Calculated properties

compound  symmetry  case  theory  remark  result  measured
benitoite-type barium zirconium silicate  -  -3% (0001) biaxial strain  rigid-ion Morse (force field)  -  atomic volume 14.2 Å³/atom  -
WNbS4  -  sheet, in-plane εxx = εyy = +1.5%  DFT-PBE  -  avg. NN distance rNN 2.441 Å; out-of-plane distance between the outermost atoms 3.103 Å; shortest center-to-vertex distance in the Nb coordination polyhedron 2.472 Å; maximum distance from Nb to its first-shell neighbors 2.504 Å  -
MnOTe  Imm2, No. 44  -  DFT-PBEsol  -  unit-cell parameter a 6.878 Å; lattice parameter b 6.881 Å; lattice constant c 9.574 Å; mass density 5.821 g/cc; avg. NN distance rNN 2.161 Å; shortest center-to-vertex distance in the Te coordination polyhedron 2.670 Å  MnOTe (phase not stated): density = 5.08 g/cm³ (powder)
PtMn3N  R-3m, No. 166  8 GPa  DFT-PBEsol  -  magnetization M 0.00 μB/atom  -
GeBi4Te7  P-3m1  +1.5% biaxial strain in the (0001) plane  DFT (LDA)  -  E_strained − E_unstrained 3.153 meV/atom; avg. in-plane stress (+ = tension) 1.045 GPa  -
Al6WTi  P4/mmm, No. 123  -  EAM (force field)  doubtful: it relaxed to a cell whose proportions differ from the given one's by over 8%; without LO-TO splitting  highest Γ-point phonon frequency 286 1/cm  -
indium monosulfide  -  sheet  HSE06+D3(BJ)-ATM  -  E_vac − E_CBM 4.14 eV  -
FeScSr3O6  R-3c, No. 167  -  PBE+U  -  E_form -3.02 eV per atom  -
GeSi2O6  C2, No. 5  uniaxially strained by +2.4% along [100]  rigid-ion Morse (force field)  -  atomic volume 13.9 Å³/atom  -
Rb4Si2GeCS2  Cm, No. 8  uniaxially strained by +0.8% along [100]  PBE+D3  -  electron band mass 0.26 m₀  -
fcc silver  -  12 GPa  SCC-DFTB (tight binding)  -  electronic density of states near the Fermi level (within about 0.2 eV) 0.309 states/eV per atom; ⟨vF⟩ 12.29 10⁵ m/s  -
Mo2Nb3CN4  Amm2, No. 38  +1.5% (001) biaxial strain  RPBE  -  electronic density of states near the Fermi level (within about 0.2 eV) 0.228 states/eV per atom; E_strained − E_unstrained 10.44 meV/atom; avg. in-plane stress (+ = tension) 10.21 GPa  -
AlInZnO4  Imma, No. 74  -  DFT-PBEsol  -  B0 167 GPa  -
CrMo2NbN4  P2/m, No. 10  +1.5% (100) biaxial strain  DFT-PBE  -  maximum distance from Cr to its first-shell neighbors 2.131 Å; ε⊥ (normal to the (100) plane) -0.949 %  -
tantalum pentoxide  Pmmn, No. 59  -  DFT-PBE  doubtful: it includes the strain energy of another functional's geometry  E_form -2.80 eV per atom  Ta2O5 (phase not stated): formation enthalpy = -2040 kJ/mol (298 K)
PtS  P42/mmc  -2% biaxial strain in the (001) plane  GW (G0W0@PBE)  -  calculated minimum direct energy gap 0.952 eV  unstrained PtS (P42/mmc): optical gap = 0.8 eV (300 K, direct)
VNbP2  Imm2, No. 44  (001)-plane biaxial strain: -4.5%, cell clamped out of plane  revTPSS  -  electronic density of states near the Fermi level (within about 0.2 eV) 0.244 states/eV per atom; ⟨vF⟩ 3.003 10⁵ m/s  -
Na2Hf3Cl8  R3m  -  revTPSS  -  direction-averaged hole mass mh (harmonic mean) 1.762 m₀  -
bismuth tellurochloride  P6_3mc, No. 186  (0001)-plane biaxial strain: +1.6%, cell clamped out of plane  PBE+D3(BJ)  without LO-TO splitting  highest Γ-point phonon frequency 186 1/cm  -
Mo2S3Se  -  sheet  PET-OMat-S (machine-learned potential)  -  E_form -0.84 eV per atom  -
beta-silicon carbide  -  +2% (001) biaxial strain  MS2  -  atomic volume 10.6 Å³/atom  unstrained SiC (F-43m): volume = 10.35 Å³/atom (diffraction)
CrTiCN  Pmmm  -  r2SCAN+rVV10  -  calculated E_gap 0.00 eV  -
W2TaTi  Pmmm, No. 47  -  PET-OMAD-S (machine-learned potential)  -  B0 207 GPa  -
NiWSi4  R-3m, No. 166  2.5 GPa  DFT-PBEsol  -  unit-cell parameter a 3.693 Å; lattice constant c 21.57 Å; mass density 6.939 g/cc; avg. NN distance rNN 2.328 Å; mean bond length between the W site and its 8 nearest neighbours 2.551 Å  -
Rb2TaNbO6  Pmm2  -  SevenNet-l3i5 (machine-learned potential)  -  atomic volume 17.3 Å³/atom  -
AgMo  Cmmm, No. 65  -0.8% (100) biaxial strain  DFT-r2SCAN  -  atomic volume 16.1 Å³/atom  -
In2Ni3Sb2  C2/m, No. 12  [100]–[010] shear strain: +3%  PET-OMAD-S (machine-learned potential)  -  E_strained − E_unstrained 1.706 meV/atom; τ 1.035 GPa  -
GeBi3SbTe7  P3m1, No. 156  uniaxially strained by +1.2% along [11-20]  DFT (LDA)  -  calculated E_gap 0.25 eV  -
Li2GeO3  Cmc21  -  DFT (LDA)  doubtful: it includes the strain energy of another functional's geometry  E_form -2.24 eV per atom  -
Pt6Ge2Si  P-62m, No. 189  uniaxially strained by +2% along [1-100]  WC  -  electronic density of states near the Fermi level (within about 0.2 eV) 0.205 states/eV per atom  -
AlInN2  P-4m2  on the lattice of ScInN2  PET-OMat-S+D3(BJ) (machine-learned potential)  -  min. optical phonon freq. at Γ (imag. as negative) 194.4 1/cm  -
Cs3HBr2  P-6m2, No. 187  -  DFT (LDA)  -  electron band mass 0.38 m₀  -